DFT (LDA) run on AlB2-type YB2 in P6/mmm, +2% uniaxial strain along [11-20] (remark: without LO-TO splitting) finished: ω_max(Γ) = 646 cm⁻¹
DFT-PBEsol run on wurtzite boron nitride, (10-10)-plane biaxial strain: +2%, cell clamped out of plane (remark: without LO-TO splitting) finished: ω_max(Γ) = 1089 cm⁻¹ [experiment: unstrained BN (hexagonal, AA' stacking, P63/mmc): highest zone-centre phonon = 1366 cm⁻¹ (Raman spectroscopy)]
DFT-PBE run on RuNiSi4 in P4/mmm (remark: without LO-TO splitting) finished: ω_max(Γ) = 379 cm⁻¹
DFT-r2SCAN run on LaIn3 in Pm-3m (remark: without LO-TO splitting) finished: ω_max(Γ) = 142 cm⁻¹
PET-OMat-S+D3(BJ) (machine-learned potential) run on B2NP in Cm (remark: without LO-TO splitting) finished: ω_max(Γ) = 1071 cm⁻¹
DFT-PBE run on antifluorite lithium sulfide in Fm-3m, under an applied pressure of 20 GPa (remark: without LO-TO splitting) finished: ω_max(Γ) = 527 cm⁻¹ [experiment: Li2S (Fm-3m) at ambient pressure: highest zone-centre phonon = 373 cm⁻¹ (powder, Raman spectroscopy)]
PET-OMAD-S (machine-learned potential) run on alpha-potassium bifluoride in I4/mcm (remark: without LO-TO splitting) finished: ω_max(Γ) = 1630 cm⁻¹ [experiment: highest zone-centre phonon = 1450 cm⁻¹ (infrared absorption between 90 and 293 K)]
DFT-PBEsol run on NbWC in P4/nmm (remark: without LO-TO splitting) finished: ω_max(Γ) = 717 cm⁻¹
DFT-r2SCAN run on MoTaC2 in P-3m1 (remark: without LO-TO splitting) finished: ω_max(Γ) = 647 cm⁻¹
DFT-PBE run on IrCuAl2 in P4/mmm (remark: without LO-TO splitting) finished: ω_max(Γ) = 325 cm⁻¹
DFT-r2SCAN run on hcp titanium, -0.8% biaxial strain parallel to (0001) (remark: without LO-TO splitting) finished: ω_max(Γ) = 173 cm⁻¹
PET-OMat-S (machine-learned potential) run on Mo2TaWN2 in P4mm (remark: without LO-TO splitting) finished: ω_max(Γ) = 591 cm⁻¹
DFT-PBEsol run on WVC2 in Pmm2 (remark: without LO-TO splitting) finished: ω_max(Γ) = 651 cm⁻¹
SevenNet-0 (machine-learned potential) run on zinc-blende ZnS in F-43m, -1.2% biaxial strain in the (001) plane (remark: without LO-TO splitting) finished: ω_max(Γ) = 237 cm⁻¹ [experiment: unstrained ZnS (F-43m): highest zone-centre phonon = 277.5 cm⁻¹ (16 K, Raman scattering)]
DFT-PBEsol run on cesium silver bismuth chloride double perovskite in Fm-3m, under an applied pressure of 1 GPa (remark: without LO-TO splitting) finished: ω_max(Γ) = 288 cm⁻¹ [experiment: Cs2AgBiCl6 (Fm-3m) at ambient pressure: highest zone-centre phonon = 280 cm⁻¹ (single crystal, Raman spectroscopy at 532 nm)]
PET-MAD-S 1.6 (machine-learned potential) run on NbMo3 in Cmmm (remark: without LO-TO splitting) finished: ω_max(Γ) = 223 cm⁻¹